PbGeO3 [Pm-3m] by MACE-MPA-0 (machine-learned potential) => bulk modulus 172 GPa; vs measured: bulk modulus 196 GPa (powder, Birch-Murnaghan fit to diamond-anvil-cell P-V data)
NiAgIn4 [I422] by GGA-PBE => bulk modulus 66 GPa
MgZnO2 [R-3m, #166] by PET-MAD-S 1.6 (machine-learned potential) => bulk modulus 170 GPa
rock-salt AlSb [Fm-3m, #225] by PET-OMAD-S (machine-learned potential) => bulk modulus 59 GPa; vs measured: AlSb (zincblende, F-43m): bulk modulus 57 GPa (EDXD)